DFT results

We ran EAM (force field) on Ti5Co6Ni (Immm) (remark: doubtful: it relaxed to a cell whose proportions differ from the given one's by over 8%) and found that its volume is 14 Å³/atom.
We ran PBEsol on Hf6CoGa2 (P-62m) (at 16 GPa) and found that its volume is 17 Å³/atom.
We ran r2SCAN on Na3CrH6 (C2/m) and found that its volume is 11 Å³/atom.
We ran LDA on CaInBr3 (Pnma) and found that its volume is 29 Å³/atom.
We ran MS1 on LaO2 (P42/mnm) and found that its volume is 17 Å³/atom.
When Ni2Gd (Fd-3m) is calculated with PBEsol, the volume is 15 Å³/atom.
We ran r2SCAN on copper(II) oxide (CuO) (Cmce) (-0.5% uniaxial strain along [100]) and found that its volume is 10 Å³/atom. As measured, unstrained CuO (C2/c) has a volume of 10.11 Å³/atom (diffraction).
We ran PBEsol on MoNi3 (Pmmn) (-1.2% biaxial strain in the (010) plane) and found that its volume is 11 Å³/atom. In experiments on unstrained MoNi3 (Pmmn), the volume is 11.90 Å³/atom (diffraction).
We ran HSE06 on YAlO3 (Pnma) (+1% biaxial strain in the (001) plane) and found that its volume is 10 Å³/atom. As measured, unstrained YAlO3 (P63/mmc) has a volume of 12.34 Å³/atom (diffraction).
When alpha-titanium is calculated with MEAM (force field), the volume is 17 Å³/atom. Measurements on Ti (P63/mmc) find a volume of 17.66 Å³/atom (diffraction).
We ran HSE06 on Cd3Zn4SSe6 (Cm) (-0.75% uniaxial strain along [010]) and found that its volume is 25 Å³/atom.
When NbWMoSe6 (Cm) (at 1 GPa) is calculated with r2SCAN+D3(BJ), the volume is 20 Å³/atom.
When Sc5OsPd4 (P4/mmm) is calculated with HISS, the volume is 18 Å³/atom.
When SrPtH4 (Immm) is calculated with r2SCAN, the volume is 12 Å³/atom.
We ran HSE03 on AuAg (Pm-3m) and found that its volume is 18 Å³/atom.
We ran r2SCAN on orthorhombic perovskite bismuth indate (Pna21) (+0.75% biaxial strain in the (100) plane) and found that its volume is 14 Å³/atom. Experiment gives unstrained BiInO3 (Pna21) a volume of 13.99 Å³/atom (diffraction).
When Co2Ge (Pnma) (-0.8% uniaxial strain along [010]) is calculated with PET-OMat-S (machine-learned potential), the volume is 12 Å³/atom.
When Hg4S3Se (P-4m2) is calculated with Stillinger-Weber (force field), the volume is 26 Å³/atom.
When ZnHg5S2Te4 (P3m1) is calculated with Stillinger-Weber (force field), the volume is 30 Å³/atom.
When Zr2CoNiSb2 (P-4m2) is calculated with vdW-DF3-opt2, the volume is 19 Å³/atom.
We ran PBEsol on PdSi2 (Fm-3m) and found that its volume is 16 Å³/atom.
When KCoBr3 (P63/mmc) (no spin) is calculated with r2SCAN, the volume is 26 Å³/atom.
We ran PBEsol on HfTiCoIn (P4mm) (-2% uniaxial strain along [110]) and found that its volume is 17 Å³/atom.
When strontium tungstate (SrWO4) (P2/c) (+1.5% uniaxial strain along [001]) is calculated with PBEsol, the volume is 14 Å³/atom.
We ran PBEsol on Sc2InS (R-3m) (+1.5% uniaxial strain along [1-100]) and found that its volume is 20 Å³/atom.
We ran MACE-MPA-0 (machine-learned potential) on Zr4FeNiAs2 (Pm) and found that its volume is 18 Å³/atom.
We ran PBEsol on MgHfPtZn (P42/mmc) (+2.4% biaxial strain in the (001) plane) and found that its volume is 17 Å³/atom.
When HfPdMnGa (F-43m) is calculated with PBEsol, the volume is 15 Å³/atom.
We ran r2SCAN on Zr4Pt2NiPd (Pm) (+1.6% biaxial strain in the (001) plane) and found that its volume is 19 Å³/atom.
We ran r2SCAN+D3(BJ) on TiMo3S6Te2 (P3m1) and found that its volume is 20 Å³/atom.
When C6H4F8N2O6 (P-1) (at 0.5 GPa) is calculated with HSE06+D3, the volume is 10 Å³/atom. As measured, C6H4F8N2O6 (P-1) at ambient pressure has a volume of 11.69 Å³/atom (293 K, diffraction).
We ran r2SCAN on Cs2RbRhO6 (Fm-3m) (+1% biaxial strain in the (001) plane) and found that its volume is 19 Å³/atom.